Calculated properties

Q: What does DD-r²SCANH with spin-orbit coupling give for BaCu2SnSe4 (space group Ama2)?
A: The theoretical bandgap energy is 1.49 eV.
Experiment gives it a band gap of 1.72 eV (powder).

Q: What does DFT (r2SCAN) give for Cd₃Rh₂Ti₃(001) (space group P4/mmm)?
A: The γ_surf is 0.84 J/m2.